First-principles data

According to PET-OMat-S (machine-learned potential), PbSnMgTe$_3$ (space group Imm2, #44) has a V/N of 32 Å³/atom.
According to HSE06, Ni$_3$P$_2$ (space group P-4m2, #115) (+2% uniaxial deformation along [100]) has a V/N of 12 Å³/atom.
According to HSE06, HfScIr$_2$ (space group Fm-3m, #225) has a V/N of 17 Å³/atom.
As measured, C6H10Br2N2Pt (P21/c) has a volume of 12.18 Å³/atom (190 K, diffraction). At the PET-MAD-S 1.6+D3(BJ) (machine-learned potential) level, C$_6$H$_{10}$Br$_2$N$_2$Pt (space group P2$_1$/c, #14) shows a V/N of 12 Å³/atom.
According to PBEsol, Ba2Mn2Rh2As3P (space group C2) (at 3 GPa) has a V/N of 19 Å³/atom.
At the PBEsol level, LaCo$_2$P (space group Cmmm, #65) (moments aligned ferromagnetically) shows a V/N of 16 Å³/atom.
According to PET-MAD-S 1.6 (machine-learned potential), AuIn$_3$As$_2$S$_2$ (space group P-4m2, #115) has a V/N of 26 Å³/atom.
At the SevenNet-0 (machine-learned potential) level, Sn$_3$Zn$_3$Se$_4$Te$_2$ (space group P3m1, #156) shows a V/N of 31 Å³/atom.
At the PBEsol level, CuIn$_6$Sb$_2$ (space group P-62m, #189) shows a V/N of 24 Å³/atom.
According to MS1, Al$_6$NP$_4$As (space group P3m1, #156) has a V/N of 19 Å³/atom.
At the SevenNet-l3i5+D3(BJ) (machine-learned potential) level, La$_2$CI$_2$ (space group P-3m1, #164) shows a V/N of 31 Å³/atom.
At the PBEsol level, Mg$_3$Hg$_2$STe$_4$ (space group R3m, #160) shows a V/N of 32 Å³/atom.
At the Stillinger-Weber (force field) level, Hg$_3$CdS$_2$Se$_2$ (space group Cmm2, #35) shows a V/N of 26 Å³/atom.
According to r²SCAN+SOC, Ba$_2$PdCu$_3$Ga$_4$ (space group P-4m2, #115) has a V/N of 21 Å³/atom.
According to PBEsol, Ba2LaTaO6 (space group P21/c) has a V/N of 16 Å³/atom.
According to PBEsol, Pd$_7$Cu (space group I4/mmm, #139) has a V/N of 14 Å³/atom.
At the PBEsol level, Ni2SnSb (space group Amm2) shows a V/N of 16 Å³/atom.
According to HSEsol+SOC, ZrAu4 (space group I4/m) (+2% biaxial strain in the (001) plane) has a V/N of 17 Å³/atom.
According to PBEsol, Cd$_4$Sn$_3$Se$_2$Te$_5$ (space group R3m, #160) has a V/N of 27 Å³/atom.
At the r2SCAN level, SrNiPdInSi (space group Pma2, #28) shows a V/N of 19 Å³/atom.
In experiments on PuZn2 (Fd-3m), the volume is 19.47 Å³/atom (diffraction). According to LDA, PuZn$_2$ (space group Fd-3m, #227) has a V/N of 17 Å³/atom.
According to PET-OMAD-S (machine-learned potential), BaPbAu$_2$As$_2$ (space group P-3m1, #164) (biaxially strained by +0.8% in the (11-20) plane) has a V/N of 25 Å³/atom.
At the PBEsol level, MgSnC$_2$N$_4$ (space group R-3m, #166) shows a V/N of 13 Å³/atom.
According to PBEsol, Mg$_4$La$_4$CdAg$_3$In$_4$ (space group P-43m, #215) has a V/N of 24 Å³/atom.
When In7Te10 (R32) is measured, the volume is 35.52 Å³/atom (diffraction). According to MACE-MPA-0 (machine-learned potential), In7Te10 (space group R32) has a V/N of 40 Å³/atom.
According to r2SCAN, Ga6AlAsSb6 (space group R3m) (at 1 GPa) has a V/N of 28 Å³/atom.
According to PBEsol, Cs$_2$H$_2$Te (space group C2/c, #15) has a V/N of 34 Å³/atom.
At the LAK level, RuIrCo (space group P3m1, #156) (at 8 gigapascals) (remark: doubtful) shows a V/N of 13 Å³/atom.
At the PET-OMAD-S+D3(BJ) (machine-learned potential) level, MgHgZn2Te4 (space group Aem2) shows a V/N of 30 Å³/atom.
According to rev-vdW-DF2, SbOBr (space group P4/nmm, #129) has a V/N of 20 Å³/atom.
At the PET-MAD-S 1.6 (machine-learned potential) level, YScGa$_2$N$_4$ (space group I-4m2, #119) shows a V/N of 11 Å³/atom.
According to PBEsol, Fe5Pt4Ni (space group P4/mmm) (+1.5% uniaxial strain along [001]) has a V/N of 13 Å³/atom.